First-principles data

| compound | space group | functional | result | lab value |
|---|---|---|---|---|
| LiCrO2 | Fd-3m | r²SCAN+U | computed Eg (direct) 3.43 eV | - |
| CaHfRh2 | Fm-3m | r²SCAN, from the optical spectrum | intraband plasma energy ħω_p 4.89 eV | - |
| A15 Nb3Te | - | DFT (r2SCAN) | minimum plasma energy ħω_p over all directions 4.64 eV; maximum plasma frequency over all directions 4.64 eV; rms Fermi velocity 5.52 10⁵ m/s; electron mean free path–resistivity product λρ_0 12.9 10⁻¹⁶ Ω m²; best-axis ρλ product 12.9 10⁻¹⁶ Ω m²; ρ0λ along the worst transport axis 12.9 10⁻¹⁶ Ω m² | - |
| Mn3GeTe4 | R-3m | hybrid DFT (HSE06) | computed bandgap 0.96 eV | - |
| NaSbN2 | I-42d | DFT (r2SCAN) | highest Γ-point phonon frequency without LO–TO splitting 783 cm⁻¹; ν (strongest Raman line) 470 cm⁻¹; Raman scattering efficiency of the strongest peak above 50 cm⁻¹ 1582.9 10⁻⁹ per cm and steradian; Raman efficiency summed over all non-longitudinal modes above 50 cm⁻¹ 1947.8 10⁻⁹ per cm and steradian; contribution of the strongest Raman mode to the total peak area above 50 cm⁻¹ (without longitudinal optical modes) 81 % | - |
| LaIn3O6 | R-3 | hybrid DFT (HSE06) | computed Eg (direct) 4.00 eV; crystallographic density Dx 6.25 g/cm^3; ΔE vs. competing phases 60 meV/atom | - |
| GdRh3B2 | P6/mmm | a learned potential, at 300 K with vibrations, on a structure that the potential relaxed and DFT didn't | volume at 300 K from a machine-learned potential including vibrational effects 13.14 Å3/atom | volume = 13.11 Å³/atom (diffraction) |
| ReGa3 | P42/mnm | DFT (r2SCAN) | rms Fermi velocity 2.16 10⁵ m/s | - |
| (C4H5O2N3)(NH3) | P1 | an optimally tuned hybrid (PBE-based) | offset of the lowest direct gap above the band gap, calculated with the optimally tuned hybrid 0.06 eV; tuned percentage of short-range HF exchange 40.8 %; quadratic spread of the Wannier function used to tune the functional 5.18 Å² | - |
| Ca2ScS3 | P-3m1 | DFT (r2SCAN) | formation energy per atom -2.31 eV/atom | - |
| CsClF2 | R-3m | DD-r²SCANH with spin-orbit coupling | computed bandgap 9.20 eV | - |
| InTa2Se4 | Imm2 | r²SCAN+rVV10 | magnetic moment per atom 0.00 Bohr magnetons per atom | - |